Formula & Symmetry & Case & Theory & Remark & Result & expt. \\
\hline
L12 ScPd$_3$ & Pm-3m, no. 221 & - & DFT (LDA) & - & N(E) within ~0.2 eV of E$_F$ 0.664 states/eV per atom; average electron speed at the Fermi level 3.650 10⁵ m/s & - \\
cubic Ce$_3$Ga & Pm-3m, no. 221 & - & DFT (LDA) & - & a-axis length 4.474 Å; density 9.089 g/cc; ⟨d$_{NN}$⟩ 3.163 Å; shortest bond length from Ga to its first coordination sphere 3.163 Å; longest Ga bond length in the first coordination shell 3.163 Å & - \\
GaN & - & +3.6% shear deformation between [0001] and [11-20] & DFT-PBE & - & ⟨d$_{NN}$⟩ 1.961 Å; shortest bond length from N to its first coordination sphere 1.961 Å; longest N bond length in the first coordination shell 1.976 Å & - \\
monoclinic Ge$_8$S$_3$Se$_2$Te$_3$ & C2/m, no. 12 & - & DFT-PBE & - & ΔE$_f$ -0.14 eV atom⁻¹ & - \\
tetragonal ZrO$_2$ & - & +3% uniaxial deformation along [001] & DFT-PBEsol & - & lowest optical phonon frequency at Γ (imaginary shown as negative) 91.75 cm⁻¹ & - \\
triclinic MgV$_7$O$_{12}$ & P1, no. 1 & - & DFT (r2SCAN) & - & largest atomic spin magnetic moment 1.870 μB & - \\
triclinic Hg$_2$B$_2$O$_5$ & P-1, no. 2 & with the lattice vectors of Cd$_2$B$_2$O$_5$ & DFT-PBE & doubtful & orientationally averaged effective hole mass (harmonic average) 2.347 m0 & - \\
monoclinic Ga$_2$Al$_2$GeO$_8$ & Cm, no. 8 & (001) biaxial strain, ε = +1.6% & SevenNet-l3i5 (machine-learned potential) & - & atomic volume 11.0 A^3/atom & - \\
eta2-AlCu & C2/m & - & MACE-MPA-0 (machine-learned potential) & - & atomic volume 14.0 A^3/atom & volume = 14.03 Å³/atom (diffraction) \\
orthorhombic LaGaSe$_3$ & Imma, no. 74 & - & DFT-PBE & - & density 5.746 g/cc; ⟨d$_{NN}$⟩ 2.692 Å; a-axis length 6.944 Å; lattice constant b 10.38 Å; c-axis lattice parameter 7.146 Å; minimum distance from Ga to any other atom 2.582 Å & - \\
Mg4TiSnO8 & P2/m & - & MACE-MPA-0+D3(BJ) (machine-learned potential) & - & lowest optical phonon frequency at Γ (imaginary shown as negative) -88.75 cm⁻¹ & - \\
monoclinic Au$_3$CuSn$_4$ & P2/m, no. 10 & -3% uniaxial deformation along [001] & DFT (LDA) & - & N(E) within ~0.2 eV of E$_F$ 0.308 states/eV per atom; strain energy per atom 4.591 meV atom⁻¹; σ$_{uniaxial}$ (tensile > 0) -2.517 GPa & - \\
Sn & Fm-3m & - & DFT-PBE & - & N(E) within ~0.4 eV of E$_F$ 0.545 states/eV per atom; relative energy ΔE (β-Sn structure = 0) 21.62 meV atom⁻¹ & - \\
HgCdSTe & P3m1 & - & Stillinger-Weber (force field) & without LO-TO splitting & highest Γ-point phonon frequency 347 cm⁻¹ & - \\
orthorhombic InGaAlP$_3$ & C222, no. 21 & - & r2SCAN+SOC & doubtful: it includes the strain energy of another functional's geometry & ΔE$_f$ -0.53 eV atom⁻¹ & - \\
cubic Cu$_4$Sn$_4$AsP$_3$ & P-43m, no. 215 & - & DFT-PBEsol & doubtful: it includes the strain energy of another functional's geometry & ΔE$_f$ 0.30 eV atom⁻¹ & - \\
tetragonal CoNi & P4/mmm, no. 123 & (001) biaxial strain, ε = +1.5% & DFT-PBEsol & - & net magnetic moment μ 1.11 μB/atom & unstrained CoNi (alloy, Fm-3m): saturation moment per atom = 1.235 μB (magnetic induction) \\
orthorhombic BaYCrO$_4$ & Pnma, no. 62 & - & DFT (r2SCAN) & - & largest atomic spin magnetic moment 2.760 μB & - \\
orthorhombic Er$_6$Co$_2$Sn & Immm, no. 71 & - & DFT-PBE & - & ΔE$_f$ -0.36 eV atom⁻¹ & - \\
orthorhombic TaVW$_2$ & Pmmm, no. 47 & - & PET-MAD-S 1.6 (machine-learned potential) & - & atomic volume 15.8 A^3/atom & - \\
t-HfO$_2$ & - & - & GW (G0W0 from PBEsol) & - & computed minimum direct band gap 6.342 eV & HfO2 (phase not stated): smallest direct gap = 5.9 eV \\
monoclinic RuCo$_2$NiSi$_8$ & C2/m, no. 12 & (010) biaxial strain, ε = +1% & SevenNet-0 (machine-learned potential) & - & strain energy per atom 0.516 meV atom⁻¹; average in-plane stress (tensile positive) 0.534 GPa & - \\
CoNiAl2 & P4/mmm & - & DFT (r2SCAN) & - & N(E) within ~0.2 eV of E$_F$ 0.346 states/eV per atom; average electron speed at the Fermi level 6.525 10⁵ m/s; DOS spin polarization near E$_F$ 21.21 %; largest atomic spin magnetic moment 0.774 μB & - \\
cubic CdZn$_3$Se$_4$ & P-43m, no. 215 & (001) biaxial strain, ε = +0.8% & Stillinger-Weber (force field) & - & atomic volume 24.1 A^3/atom & - \\
HfTi3O8 & C2/m & +0.75% uniaxial strain along [001] & optB86b-vdW & doubtful & electron effective mass 0.96 m0 & - \\
trigonal Zn$_2$SeTe & P3m1, no. 156 & pressurized to 4 GPa & PW91 & - & lowest optical phonon frequency at Γ (imaginary shown as negative) 36.80 cm⁻¹ & - \\
Bi3SbSe6 & - & sheet, -1% uniaxial strain in its plane, at right angles to a shortest lattice vector & PBE0@PBE & - & computed band gap 1.89 eV & - \\
rock-salt SnAs & - & - & PW91 & - & atomic volume 24.5 A^3/atom & - \\
rhombohedral K$_2$ClBr & R-3m, no. 166 & (0001) biaxial strain, ε = +1% & MACE-MPA-0 (machine-learned potential) & - & atomic volume 35.5 A^3/atom & - \\
tetragonal RuPt & P4/mmm, no. 123 & (001) biaxial strain, ε = -0.8% & PET-OMAD-S (machine-learned potential) & - & lowest optical phonon frequency at Γ (imaginary shown as negative) 164.4 cm⁻¹ & - \\
alpha-Ti & P6$_3$/mmc, no. 194 & (0001) biaxial strain, ε = +1.6% & DFT-PBEsol & - & strain perpendicular to the (0001) plane -1.243 % & - \\
hexagonal HfCo$_3$B$_2$ & P6/mmm, no. 191 & - & DFT (r2SCAN) & doubtful & N(E) within ~0.2 eV of E$_F$ 0.343 states/eV per atom & - \\